With r²SCAN, we obtain for Mg2Cd3ZnO6 (space group P2/m) a mean electron mass of 0.21 electron masses.
With HSE06, we obtain for Gd$_{6}$As$_{2}$P$_{3}$Te (space group No. 12) a net moment of 3.53 μB per atom.
Calculations on Zn$_{4}$SnTe$_{5}$ (space group No. 44) with PET-OMat-S (machine-learned potential) yield a volume of 32.4 Å³ per atom.
Calculations on Mo$_{6}$AlSi (space group No. 123) with PET-OMat-S (machine-learned potential) (remark: doubtful: the cell is unstable against strain in DFT) yield a shear modulus (Hill average) of 31.27 GPa, a Young's modulus (Hill average) of 89.46 GPa, an elastic constant C11 of 230.8 GPa, an elastic constant C12 of 208.9 GPa, an elastic constant C13 of 200.6 GPa and an elastic constant C33 of 249.8 GPa.
With M06-2X, we obtain for orthorhombic zinc germanium nitride (space group No. 33) (+2.25% uniaxial deformation along [100]) a computed smallest direct gap of 6.633 eV. When unstrained ZnGeN2 (orthorhombic, Pna21) is measured, the band gap is 3.3 eV.
Calculations on TaCr$_{2}$BC (space group No. 26) with LDA yield a density of states within about 0.2 eV of the Fermi level of 0.812 states/eV per atom.
Calculations on ordered Cs$_{2.5}$K$_{0.5}$Bi (space group No. 187) with PBEsol yield a density of states within about 0.2 eV of the Fermi level of 0.364 states/eV per atom.
With MACE-MPA-0 (machine-learned potential), we obtain for Sc2SbSe (space group R-3m) (-3.6% biaxial strain in the (11-20) plane) an energy relative to the unstrained cell of 25.73 meV/atom and a mean in-plane stress, positive in tension of -5.300 GPa.
With PBEsol, we obtain for Sc$_{2}$InSe (space group No. 166) (-3% uniaxial deformation along [11-20]) a volume of 21.5 Å³ per atom.
Calculations on CdZn$_{3}$Se$_{3}$Te (space group No. 160) with HSE06 yield a lattice constant a of 8.385 Å, a lattice constant c of 10.23 Å, a density of 5.381 g/cm³ and a mean distance to the nearest neighbour of 2.530 Å.
With r²SCAN, we obtain for SrZrTeO$_{6}$ (space group No. 149) a volume of 14.9 Å³ per atom.
With r²SCAN, we obtain for ScInAl2O6 (space group Cm) (using the InGaAl2O6 cell parameters) a lowest optical phonon at the zone centre (negative if imaginary) of 67.56 cm⁻¹, a mean electronic relative permittivity of 3.736 and a long-wavelength refractive index (mean over directions) of 1.933.
Calculations on Ba$_{3}$SrFe$_{2}$Se$_{9}$ (space group No. 156) (pressure: 6 GPa) with HSE06 (remark: not the ground state; doubtful: the cell's symmetry or starting geometry may have kept it from a lower structure) yield a net moment of 0.13 μB per atom.
Calculations on MgGeTeO$_{6}$ (space group No. 149) with HSE06 yield a computed band gap of 4.67 eV.
Calculations on SC16 gallium(III) arsenide with N12 yield a volume of 20.7 Å³ per atom. Experimentally, GaAs (F-43m) has a volume of 22.59 Å³/atom (diffraction).
Calculations on HgB2C8N8 (space group P-3m1) (at 1 GPa) with HSE06+D3 yield a mean electron mass of 1.22 electron masses.
Calculations on Cu$_{3}$Ag (space group No. 139) (in the unit cell of Cu$_{3}$In) with PBEsol yield a density of states within about 0.2 eV of the Fermi level of 0.321 states/eV per atom.
Calculations on TaS$_{2}$ (tantalum(IV) sulfide) (space group No. 205) with HISS+SOC yield a computed band gap of 0.00 eV.
Calculations on CdI2-type tin(IV) selenide with RPA@r2SCAN yield an energy relative to the I4/mcm structure of -187.7 meV/atom.
Calculations on C$_{16}$H$_{11}$IO (space group No. 1) with r2SCAN+D3(BJ) yield an energy of formation of -0.08 eV per atom.
Calculations on Pb$_{4}$SnSe$_{2}$Te$_{3}$ (space group No. 160) (pressure: 1 GPa) with r²SCAN yield a volume of 31.5 Å³ per atom.
With PBEsol, we obtain for In$_{4}$Al$_{2}$Sb$_{3}$As$_{3}$ (space group No. 115) (under biaxial strain of -1.2% in the (001) plane) an energy relative to the unstrained cell of 1.976 meV/atom and a mean in-plane stress, positive in tension of -0.904 GPa.
With PBEsol, we obtain for Pb$_{2}$HgSe$_{2}$Te (space group No. 8) (remark: without LO-TO splitting) a top optical phonon of 154 cm⁻¹.
With PBEsol+D3(BJ), we obtain for Se (selenium) (space group No. 166) (pressure: 2 GPa) a volume of 21.5 Å³ per atom. Experimentally, Se (P21/c) at ambient pressure has a volume of 29.25 Å³/atom (150 K, diffraction).
Calculations on YTiPt6 (space group P4/mmm) (+3.38% shear strain between [110] and [001]) with MACE-MPA-0 (machine-learned potential) yield an energy relative to the unstrained cell of 5.972 meV/atom and a shear stress of 3.412 GPa.
With HSE06+D3(BJ), we obtain for ordered Hf$_{0.5}$Zr$_{0.5}$S$_{3}$ (space group No. 6) an onset of strong absorption (10 per μm) of 2.743 eV, a reflectance at 589 nm of 24.43 %, a refractive index at 589 nm of 2.954, an extinction coefficient at 589 nm of 0.015, a refractive index at 193 nm of 2.295 and an extinction coefficient at 193 nm of 2.082.
With RS-DDH, we obtain for CaB$_{2}$Se$_{4}$ (space group No. 87) a computed smallest direct gap of 3.646 eV.
Calculations on Mo$_{2}$Ag$_{2}$CuAl$_{3}$ (space group No. 99) with WC (remark: doubtful: it includes the strain energy of another functional's geometry) yield an energy of formation of 0.11 eV per atom.
Calculations on Sc6Zn7 (space group R-3m) with MACE-MPA-0 (machine-learned potential) yield a bulk modulus of 66 GPa.
With r²SCAN, we obtain for Ba$_{4}$Pt$_{2}$AuZn (space group No. 187) (under biaxial strain of +0.8% in the (11-20) plane) a strain normal to the (11-20) plane of -0.672 %.
Calculations on C12H8AgN5O3 (space group C2) (at a pressure of 4 GPa) with rVV10 yield a lowest optical phonon at the zone centre (negative if imaginary) of 20.40 cm⁻¹.
Calculations on La$_{2}$HfRh$_{4}$Ge$_{3}$ (space group No. 115) with MACE-MPA-0 (machine-learned potential) (remark: without LO-TO splitting) yield a top optical phonon of 211 cm⁻¹.